| Formula | Symmetry | System | experimental value | Method | Cell volume per atom [Å³ per atom] |
|---|---|---|---|---|---|
| zircon scandium orthovanadate | - | (001) in-plane biaxial strain of +3% | unstrained ScVO4 (I41/amd): volume = 11.79 Å³/atom (296 K, diffraction) | HSE06 | 12.2 |
| 6H hexagonal perovskite Ta2SrBa3O9 | - | (0001) in-plane biaxial strain of +1.6% | unstrained Ta2SrBa3O9 (P63/m): volume = 16.35 Å³/atom (diffraction) | HSE06 | 16.8 |
| In2PdRh | P4/mmm, No. 123 | initial space group P4/mmm, form 2 | - | PBEsol | 16.7 |
| scheelite-type calcium molybdenum oxide | - | pressure: 8 GPa | CaMoO4 (I41/a) at ambient pressure: volume = 12.98 Å³/atom (diffraction) | r2SCAN | 12.0 |